Calculated properties

Task: estimate the r2SCAN result for ordered In0.6Ga0.4Sb in #12.
Answer: atomic volume 26.4 Å³/atom

Q: What does rigid-ion Morse (force field) give for Ca2O4Zr in #139?
A: The atomic volume is 14.6 Å³/atom.

Q: What does r2SCAN give for Y4AuAsSe2 in Cmmm?
A: The atomic volume is 24.6 Å³/atom.

Q: What does r2SCAN give for CuWS4 in P2/c (at 6 GPa)?
A: The atomic volume is 16.9 Å³/atom.

Task: estimate the r2SCAN result for TaNb2VO10 in Cm (at 2 GPa).
Answer: atomic volume 13.0 Å³/atom

Q: What does HSE06 give for Fe4GaIr2Si in #115?
A: The atomic volume is 13.1 Å³/atom.

Task: estimate the PBEsol result for ordered Zr0.75Ti0.25Se2 in #65.
Answer: atomic volume 24.9 Å³/atom

Task: estimate the PBEsol result for calcium tetraborate (CaB4O7) in #63.
Answer: atomic volume 8.3 Å³/atom

Task: estimate the PBEsol result for AlAs4GaInSc in #6 (at 0.5 GPa).
Answer: atomic volume 25.2 Å³/atom

Q: What does BEEF-vdW give for AgCsO in #139?
A: The atomic volume is 29.4 Å³/atom.
As measured, it has a volume of 26.96 Å³/atom (diffraction).

Task: estimate the PBEsol result for ordered TiCoSi0.5Ge0.5 in #6 (Pm order with 58% unlike pairs).
Answer: atomic volume 13.0 Å³/atom

Task: estimate the r2SCAN result for lithium orthovanadate (Li3VO4) in #139.
Answer: atomic volume 8.0 Å³/atom
In experiments on Li3VO4 (Pmn21), the volume is 10.65 Å³/atom (diffraction).